Crystal & Space group & Case & Theory & Remark & EA [eV] & measured \\
\hline
(110) SnGe$_2$Se$_2$Te surface & Cmc2$_1$ & slab thickness = 11.4 Å & DFT-LDA & - & 3.94 & - \\
rubidium lithium iridium hydride Rb$_2$LiIrH$_6$ & P$\bar{3}$m1 & (11$\bar{2}$0) surface, slab thickness = 8.9 Å & TASK & - & 0.38 & - \\
(11$\bar{2}$0) ordered Mg$_{0.4}$Cd$_{0.6}$S$_{0.6}$Se$_{0.4}$ surface & R3m & slab thickness = 6.2 Å & PBEsol+D3 & - & 3.54 & - \\
(100) MgTl$_2$SiTe$_4$ surface & I$\bar{4}$2m & slab thickness = 8.3 Å & HSE & - & 4.45 & - \\
GaAlN2 & - & (010) film, about 8 Å thick, with In for the outermost Ga & GGA-PBEsol & - & 2.36 & - \\
orthorhombic tin selenide & Pnma & isolated sheet, 2L & rev-vdW-DF2 & - & 3.74 & SnSe (orthorhombic (GeS-type, Pnma)): electron affinity = 4.03 eV ((100) face, photoemission plus optical absorption) \\
ScSeCl & - & neutral V$_{\mathrm{Sc}}$ defect in a sheet, 36-atom supercell & DFT-LDA & doubtful & 6.70 & - \\
strontium cadmium phosphide Sr$_3$Cd$_2$P$_4$ & C2/m & (010) surface, slab thickness = 8.6 Å & HSE & - & 2.62 & - \\
(110) Pb$_2$CdSeTe$_2$ surface & C2/m & slab thickness = 4.2 Å & r²SCAN & - & 3.25 & - \\
Hf$_3$S$_2$SeTe$_3$ & - & isolated sheet & HSE & doubtful & 4.58 & - \\
PuI$_3$ (plutonium triiodide) & Cmcm & isolated sheet, 1 ML & LDA+U+SOC & - & 4.77 & - \\
CrSeBr (chromium selenide bromide) & - & isolated sheet & r²SCAN & - & 5.70 & - \\